Calculations on KNa2Be3Sb3 [P-62m] (element: Na) with PBEsol, harmonic yield a lowest zone-centre optic phonon wavenumber calculated with PBEsol (negative when imaginary) of 49 cm-1, a PBEsol wavenumber of the highest mode at q = 0 with no LO-TO correction of 535 cm-1, a lowest cell-doubling zone-boundary phonon frequency from PBEsol (imaginary frequencies given as negative) of 23 cm-1, a PBEsol minimum phonon frequency ω_min (negative if imaginary, otherwise set to 0) of 0 cm-1, an ω_max (PBEsol phonons) of 560 cm-1 and an average phonon frequency (PBEsol) of 214 cm-1.

With PBEsol, harmonic, we obtain for BaRuH₈ [I4̄m2] a lowest zone-centre optic phonon wavenumber calculated with PBEsol (negative when imaginary) of 84 cm-1, a PBEsol wavenumber of the highest mode at q = 0 with no LO-TO correction of 2003 cm-1, a lowest cell-doubling zone-boundary phonon frequency from PBEsol (imaginary frequencies given as negative) of -19 cm-1, a PBEsol minimum phonon frequency ω_min (negative if imaginary, otherwise set to 0) of -19 cm-1 and an ω_max (PBEsol phonons) of 2018 cm-1.

With PBEsol, harmonic, we obtain for BaCa₂As₂ [P3̄m1] a lowest zone-centre optic phonon wavenumber calculated with PBEsol (negative when imaginary) of 76 cm-1, a PBEsol wavenumber of the highest mode at q = 0 with no LO-TO correction of 205 cm-1, a lowest cell-doubling zone-boundary phonon frequency from PBEsol (imaginary frequencies given as negative) of 49 cm-1, a PBEsol minimum phonon frequency ω_min (negative if imaginary, otherwise set to 0) of 0 cm-1, an ω_max (PBEsol phonons) of 233 cm-1 and an average phonon frequency (PBEsol) of 132 cm-1.

With PBEsol, harmonic, we obtain for SrO2 [Pa-3] a lowest zone-centre optic phonon wavenumber calculated with PBEsol (negative when imaginary) of 76 cm-1, a PBEsol wavenumber of the highest mode at q = 0 with no LO-TO correction of 888 cm-1, a lowest cell-doubling zone-boundary phonon frequency from PBEsol (imaginary frequencies given as negative) of -93 cm-1, a PBEsol minimum phonon frequency ω_min (negative if imaginary, otherwise set to 0) of -93 cm-1 and an ω_max (PBEsol phonons) of 888 cm-1. When SrO2 (I4/mmm) is measured, the highest zone-centre phonon is 865 cm⁻¹ (powder, Raman).

With PBEsol, harmonic, we obtain for Dy3Te2S3 [C2/m] a lowest zone-centre optic phonon wavenumber calculated with PBEsol (negative when imaginary) of 41 cm-1, a PBEsol wavenumber of the highest mode at q = 0 with no LO-TO correction of 317 cm-1, a lowest cell-doubling zone-boundary phonon frequency from PBEsol (imaginary frequencies given as negative) of 30 cm-1, a PBEsol minimum phonon frequency ω_min (negative if imaginary, otherwise set to 0) of 0 cm-1, an ω_max (PBEsol phonons) of 326 cm-1 and an average phonon frequency (PBEsol) of 152 cm-1.

Calculations on LaBiF₆ [P6̄m2] with PBEsol, harmonic yield a lowest zone-centre optic phonon wavenumber calculated with PBEsol (negative when imaginary) of -45 cm-1, a PBEsol wavenumber of the highest mode at q = 0 with no LO-TO correction of 450 cm-1, a lowest cell-doubling zone-boundary phonon frequency from PBEsol (imaginary frequencies given as negative) of -77 cm-1, a PBEsol minimum phonon frequency ω_min (negative if imaginary, otherwise set to 0) of -110 cm-1 and an ω_max (PBEsol phonons) of 459 cm-1.

With PBEsol, harmonic, we obtain for Er₃OsSi₂ [P6₃/mcm] a lowest zone-centre optic phonon wavenumber calculated with PBEsol (negative when imaginary) of 77 cm-1, a PBEsol wavenumber of the highest mode at q = 0 with no LO-TO correction of 343 cm-1, a lowest cell-doubling zone-boundary phonon frequency from PBEsol (imaginary frequencies given as negative) of 45 cm-1, a PBEsol minimum phonon frequency ω_min (negative if imaginary, otherwise set to 0) of 0 cm-1, an ω_max (PBEsol phonons) of 343 cm-1 and an average phonon frequency (PBEsol) of 160 cm-1.

With PBEsol, harmonic, we obtain for HfIrSn [F4̄3m] a lowest zone-centre optic phonon wavenumber calculated with PBEsol (negative when imaginary) of 140 cm-1, a PBEsol wavenumber of the highest mode at q = 0 with no LO-TO correction of 158 cm-1, a lowest cell-doubling zone-boundary phonon frequency from PBEsol (imaginary frequencies given as negative) of 68 cm-1, a PBEsol minimum phonon frequency ω_min (negative if imaginary, otherwise set to 0) of 0 cm-1, an ω_max (PBEsol phonons) of 175 cm-1 and an average phonon frequency (PBEsol) of 123 cm-1.

Calculations on Li₅CSe₂ [C2/m] with PBEsol, harmonic yield a lowest zone-centre optic phonon wavenumber calculated with PBEsol (negative when imaginary) of -81 cm-1, a PBEsol wavenumber of the highest mode at q = 0 with no LO-TO correction of 1877 cm-1, a lowest cell-doubling zone-boundary phonon frequency from PBEsol (imaginary frequencies given as negative) of -112 cm-1, a PBEsol minimum phonon frequency ω_min (negative if imaginary, otherwise set to 0) of -112 cm-1 and an ω_max (PBEsol phonons) of 1879 cm-1.

With PBEsol, harmonic, we obtain for BaSr₂Bi₂ [P3̄m1] a lowest zone-centre optic phonon wavenumber calculated with PBEsol (negative when imaginary) of 55 cm-1, a PBEsol wavenumber of the highest mode at q = 0 with no LO-TO correction of 113 cm-1, a lowest cell-doubling zone-boundary phonon frequency from PBEsol (imaginary frequencies given as negative) of 26 cm-1, a PBEsol minimum phonon frequency ω_min (negative if imaginary, otherwise set to 0) of 0 cm-1, an ω_max (PBEsol phonons) of 130 cm-1 and an average phonon frequency (PBEsol) of 76 cm-1.

Calculations on Tl₂HgZnF₆ [R3̄] with PBEsol, harmonic yield a lowest zone-centre optic phonon wavenumber calculated with PBEsol (negative when imaginary) of 35 cm-1, a PBEsol wavenumber of the highest mode at q = 0 with no LO-TO correction of 454 cm-1, a lowest cell-doubling zone-boundary phonon frequency from PBEsol (imaginary frequencies given as negative) of 17 cm-1, a PBEsol minimum phonon frequency ω_min (negative if imaginary, otherwise set to 0) of 0 cm-1, an ω_max (PBEsol phonons) of 454 cm-1 and an average phonon frequency (PBEsol) of 151 cm-1.

Calculations on PaB12 [Fm-3m] with PBEsol, harmonic yield a lowest zone-centre optic phonon wavenumber calculated with PBEsol (negative when imaginary) of 254 cm-1, a PBEsol wavenumber of the highest mode at q = 0 with no LO-TO correction of 1035 cm-1, a lowest cell-doubling zone-boundary phonon frequency from PBEsol (imaginary frequencies given as negative) of 141 cm-1, a PBEsol minimum phonon frequency ω_min (negative if imaginary, otherwise set to 0) of 0 cm-1, an ω_max (PBEsol phonons) of 1035 cm-1 and an average phonon frequency (PBEsol) of 620 cm-1.

Calculations on LaAuOSe [Cmme] with PBEsol, harmonic yield a lowest zone-centre optic phonon wavenumber calculated with PBEsol (negative when imaginary) of 34 cm-1, a PBEsol wavenumber of the highest mode at q = 0 with no LO-TO correction of 420 cm-1, a lowest cell-doubling zone-boundary phonon frequency from PBEsol (imaginary frequencies given as negative) of 21 cm-1, a PBEsol minimum phonon frequency ω_min (negative if imaginary, otherwise set to 0) of 0 cm-1, an ω_max (PBEsol phonons) of 508 cm-1 and an average phonon frequency (PBEsol) of 176 cm-1.

With PBEsol, harmonic, we obtain for MnNiP [P4/nmm] (element: Ni) a lowest zone-centre optic phonon wavenumber calculated with PBEsol (negative when imaginary) of 153 cm-1, a PBEsol wavenumber of the highest mode at q = 0 with no LO-TO correction of 444 cm-1, a lowest cell-doubling zone-boundary phonon frequency from PBEsol (imaginary frequencies given as negative) of 89 cm-1, a PBEsol minimum phonon frequency ω_min (negative if imaginary, otherwise set to 0) of 0 cm-1, an ω_max (PBEsol phonons) of 446 cm-1 and an average phonon frequency (PBEsol) of 253 cm-1.

With PBEsol, harmonic, we obtain for Na2TlSb [Fm-3m] a lowest zone-centre optic phonon wavenumber calculated with PBEsol (negative when imaginary) of 30 cm-1, a PBEsol wavenumber of the highest mode at q = 0 with no LO-TO correction of 162 cm-1, a lowest cell-doubling zone-boundary phonon frequency from PBEsol (imaginary frequencies given as negative) of -32 cm-1, a PBEsol minimum phonon frequency ω_min (negative if imaginary, otherwise set to 0) of -32 cm-1 and an ω_max (PBEsol phonons) of 183 cm-1.

Calculations on Ca₄Ga₃ [P4/mmm] with PBEsol, harmonic yield a lowest zone-centre optic phonon wavenumber calculated with PBEsol (negative when imaginary) of 17 cm-1, a PBEsol wavenumber of the highest mode at q = 0 with no LO-TO correction of 195 cm-1, a lowest cell-doubling zone-boundary phonon frequency from PBEsol (imaginary frequencies given as negative) of -47 cm-1, a PBEsol minimum phonon frequency ω_min (negative if imaginary, otherwise set to 0) of -47 cm-1 and an ω_max (PBEsol phonons) of 209 cm-1.

With PBEsol, harmonic, we obtain for Ra₂BaAg₃P₃ [P6̄2m] (element: Ba) a lowest zone-centre optic phonon wavenumber calculated with PBEsol (negative when imaginary) of 62 cm-1, a PBEsol wavenumber of the highest mode at q = 0 with no LO-TO correction of 291 cm-1, a lowest cell-doubling zone-boundary phonon frequency from PBEsol (imaginary frequencies given as negative) of 43 cm-1, a PBEsol minimum phonon frequency ω_min (negative if imaginary, otherwise set to 0) of 0 cm-1, an ω_max (PBEsol phonons) of 291 cm-1 and an average phonon frequency (PBEsol) of 125 cm-1.

With PBEsol, harmonic, we obtain for LiNdO₂ [P4/mmm] a lowest zone-centre optic phonon wavenumber calculated with PBEsol (negative when imaginary) of -271 cm-1, a PBEsol wavenumber of the highest mode at q = 0 with no LO-TO correction of 507 cm-1, a lowest cell-doubling zone-boundary phonon frequency from PBEsol (imaginary frequencies given as negative) of -148 cm-1, a PBEsol minimum phonon frequency ω_min (negative if imaginary, otherwise set to 0) of -271 cm-1 and an ω_max (PBEsol phonons) of 633 cm-1.

With PBEsol, harmonic, we obtain for TlRa2PaO6 [R-3] a lowest zone-centre optic phonon wavenumber calculated with PBEsol (negative when imaginary) of -17 cm-1, a PBEsol wavenumber of the highest mode at q = 0 with no LO-TO correction of 684 cm-1, a lowest cell-doubling zone-boundary phonon frequency from PBEsol (imaginary frequencies given as negative) of 39 cm-1 and an ω_max (PBEsol phonons) of 684 cm-1.

With PBEsol, harmonic, we obtain for BaAg₂O₄ [Cmmm] a lowest zone-centre optic phonon wavenumber calculated with PBEsol (negative when imaginary) of 76 cm-1, a PBEsol wavenumber of the highest mode at q = 0 with no LO-TO correction of 577 cm-1, a lowest cell-doubling zone-boundary phonon frequency from PBEsol (imaginary frequencies given as negative) of -10 cm-1 and an ω_max (PBEsol phonons) of 657 cm-1.

With PBEsol, harmonic, we obtain for Rb₂PbF₆ [P3̄m1] a lowest zone-centre optic phonon wavenumber calculated with PBEsol (negative when imaginary) of -13 cm-1, a PBEsol wavenumber of the highest mode at q = 0 with no LO-TO correction of 491 cm-1, a lowest cell-doubling zone-boundary phonon frequency from PBEsol (imaginary frequencies given as negative) of 34 cm-1 and an ω_max (PBEsol phonons) of 499 cm-1.

Calculations on RbBe₃H₇ [P1] with PBEsol, harmonic yield a lowest zone-centre optic phonon wavenumber calculated with PBEsol (negative when imaginary) of 111 cm-1, a PBEsol wavenumber of the highest mode at q = 0 with no LO-TO correction of 1973 cm-1, a lowest cell-doubling zone-boundary phonon frequency from PBEsol (imaginary frequencies given as negative) of 34 cm-1, a PBEsol minimum phonon frequency ω_min (negative if imaginary, otherwise set to 0) of 0 cm-1, an ω_max (PBEsol phonons) of 2008 cm-1 and an average phonon frequency (PBEsol) of 821 cm-1.

Calculations on Y₂O₃ [R3̄c] with PBEsol, harmonic yield a lowest zone-centre optic phonon wavenumber calculated with PBEsol (negative when imaginary) of 151 cm-1, a PBEsol wavenumber of the highest mode at q = 0 with no LO-TO correction of 578 cm-1, a lowest cell-doubling zone-boundary phonon frequency from PBEsol (imaginary frequencies given as negative) of 91 cm-1, a PBEsol minimum phonon frequency ω_min (negative if imaginary, otherwise set to 0) of 0 cm-1, an ω_max (PBEsol phonons) of 613 cm-1 and an average phonon frequency (PBEsol) of 307 cm-1. In experiments on Y2O3 (Ia-3), the highest zone-centre phonon is 592 cm⁻¹ (powder, Raman).

With PBEsol, harmonic, we obtain for AgHg₂AuO₄ [P1̄] a lowest zone-centre optic phonon wavenumber calculated with PBEsol (negative when imaginary) of 46 cm-1, a PBEsol wavenumber of the highest mode at q = 0 with no LO-TO correction of 595 cm-1, a lowest cell-doubling zone-boundary phonon frequency from PBEsol (imaginary frequencies given as negative) of 26 cm-1, a PBEsol minimum phonon frequency ω_min (negative if imaginary, otherwise set to 0) of 0 cm-1, an ω_max (PBEsol phonons) of 634 cm-1 and an average phonon frequency (PBEsol) of 255 cm-1.

With PBEsol, harmonic, we obtain for Li3AgO2 [Ibam] (element: Ag) a lowest zone-centre optic phonon wavenumber calculated with PBEsol (negative when imaginary) of -142 cm-1, a PBEsol wavenumber of the highest mode at q = 0 with no LO-TO correction of 581 cm-1, a lowest cell-doubling zone-boundary phonon frequency from PBEsol (imaginary frequencies given as negative) of -139 cm-1, a PBEsol minimum phonon frequency ω_min (negative if imaginary, otherwise set to 0) of -142 cm-1 and an ω_max (PBEsol phonons) of 678 cm-1.

With PBEsol, harmonic, we obtain for RbLi₃TiS₄ [P4̄3m] a lowest zone-centre optic phonon wavenumber calculated with PBEsol (negative when imaginary) of 90 cm-1, a PBEsol wavenumber of the highest mode at q = 0 with no LO-TO correction of 485 cm-1, a lowest cell-doubling zone-boundary phonon frequency from PBEsol (imaginary frequencies given as negative) of 9 cm-1 and an ω_max (PBEsol phonons) of 502 cm-1.

Calculations on KAu₃Te₂ [P3̄m1] (element: K) with PBEsol, harmonic yield a lowest zone-centre optic phonon wavenumber calculated with PBEsol (negative when imaginary) of 19 cm-1, a PBEsol wavenumber of the highest mode at q = 0 with no LO-TO correction of 208 cm-1, a lowest cell-doubling zone-boundary phonon frequency from PBEsol (imaginary frequencies given as negative) of -23 cm-1, a PBEsol minimum phonon frequency ω_min (negative if imaginary, otherwise set to 0) of -23 cm-1 and an ω_max (PBEsol phonons) of 212 cm-1.

With PBEsol, harmonic, we obtain for InThF₇ [Pmmm] a lowest zone-centre optic phonon wavenumber calculated with PBEsol (negative when imaginary) of 35 cm-1, a PBEsol wavenumber of the highest mode at q = 0 with no LO-TO correction of 611 cm-1, a lowest cell-doubling zone-boundary phonon frequency from PBEsol (imaginary frequencies given as negative) of -76 cm-1, a PBEsol minimum phonon frequency ω_min (negative if imaginary, otherwise set to 0) of -76 cm-1 and an ω_max (PBEsol phonons) of 651 cm-1.

With PBEsol, harmonic, we obtain for rhombohedral BiFeO₃ [R3c] a lowest zone-centre optic phonon wavenumber calculated with PBEsol (negative when imaginary) of 89 cm-1, a PBEsol wavenumber of the highest mode at q = 0 with no LO-TO correction of 562 cm-1, a lowest cell-doubling zone-boundary phonon frequency from PBEsol (imaginary frequencies given as negative) of 47 cm-1, a PBEsol minimum phonon frequency ω_min (negative if imaginary, otherwise set to 0) of 0 cm-1, an ω_max (PBEsol phonons) of 562 cm-1 and an average phonon frequency (PBEsol) of 278 cm-1. In experiments on it, the highest zone-centre phonon is 525 cm⁻¹ (rhombohedral R3c, bulk sample, E mode, Raman spectroscopy).

With PBEsol, harmonic, we obtain for Li₂CaRu₃P₃ [P4/nmm] (element: Ru) a lowest zone-centre optic phonon wavenumber calculated with PBEsol (negative when imaginary) of 29 cm-1, a PBEsol wavenumber of the highest mode at q = 0 with no LO-TO correction of 415 cm-1, a lowest cell-doubling zone-boundary phonon frequency from PBEsol (imaginary frequencies given as negative) of 16 cm-1, a PBEsol minimum phonon frequency ω_min (negative if imaginary, otherwise set to 0) of 0 cm-1, an ω_max (PBEsol phonons) of 415 cm-1 and an average phonon frequency (PBEsol) of 252 cm-1.

With PBEsol, harmonic, we obtain for Ba₂ThTiO₆ [Fm3̄m] a lowest zone-centre optic phonon wavenumber calculated with PBEsol (negative when imaginary) of -112 cm-1, a PBEsol wavenumber of the highest mode at q = 0 with no LO-TO correction of 774 cm-1, a lowest cell-doubling zone-boundary phonon frequency from PBEsol (imaginary frequencies given as negative) of -76 cm-1, a PBEsol minimum phonon frequency ω_min (negative if imaginary, otherwise set to 0) of -112 cm-1, an ω_max (PBEsol phonons) of 774 cm-1 and a PBEsol phonon frequency of the octahedral tilting mode (imaginary shown as negative) of -112 cm-1.

Calculations on NaZnP [P6₃/mmc] (element: Na) with PBEsol, harmonic yield a lowest zone-centre optic phonon wavenumber calculated with PBEsol (negative when imaginary) of 63 cm-1, a PBEsol wavenumber of the highest mode at q = 0 with no LO-TO correction of 346 cm-1, a lowest cell-doubling zone-boundary phonon frequency from PBEsol (imaginary frequencies given as negative) of 42 cm-1, a PBEsol minimum phonon frequency ω_min (negative if imaginary, otherwise set to 0) of 0 cm-1, an ω_max (PBEsol phonons) of 388 cm-1 and an average phonon frequency (PBEsol) of 180 cm-1.